Simulation summary

Crystal  Space group  System  Functional  Remark  Result  measured
orthorhombic Mo2WRh5  Amm2, #38  -  r2SCAN meta-GGA  -  density 12.95 g/cm³; mean distance to the nearest neighbour 2.694 Å; lattice constant a 4.373 Å; lattice constant b 5.464 Å; lattice constant c 9.556 Å; mean distance from Mo to its 12 nearest neighbours 2.725 Å  -
CuAg2Ni3O6  C2/m  -  r2SCAN meta-GGA  doubtful  volume 10.3 Å³/atom  -
Ta2WVP4  P-6m2  -  vdW-DF2  -  density of states within about 0.2 eV of the Fermi level 0.416 states/eV per atom  -
double perovskite Ba2ScTaO6  Fm-3m, #225  -  r2SCAN meta-GGA  without LO-TO splitting  highest zone-center phonon 813 cm-1  -
trigonal PtZrSe3Te  P3m1, #156  -  HSE06 hybrid DFT  doubtful: it includes the strain energy of another functional's geometry  formation energy -0.88 eV/atom  -
trigonal ordered Si0.5Ge0.5  P3m1, #156  under 3 GPa pressure  HSE06 hybrid DFT  -  volume 20.7 Å³/atom  -
Cs2ZnCl2F3  Cmmm  -  HSE06 hybrid DFT  -  formation energy -2.00 eV/atom  -
CuScS2  I-42d  -  DFT (PBEsol)  -  lowest optical phonon at the zone centre (negative if imaginary) 57.03 cm⁻¹; mean electronic relative permittivity 8.679; long-wavelength refractive index (mean over directions) 2.946  -
rhombohedral cesium hexafluorobromate  R-3m, #166  -  DFT-LDA  -  theoretical band gap 3.60 eV  -
YRh3B2  P6/mmm  -  DFT (PBEsol)  -  resistivity at 300 K 27.0 μΩ cm  -
hexagonal lead telluride  P63/mmc, #194  +2.4% (11-20) biaxial strain  revTPSS  -  volume 35.4 Å³/atom  unstrained PbTe (Fm-3m): volume 33.60 Å³/atom (diffraction)
orthorhombic Ce2Co2Si5Ge  Amm2, #38  -  SevenNet-l3i5 (machine-learned potential)  -  formation energy -0.70 eV/atom  -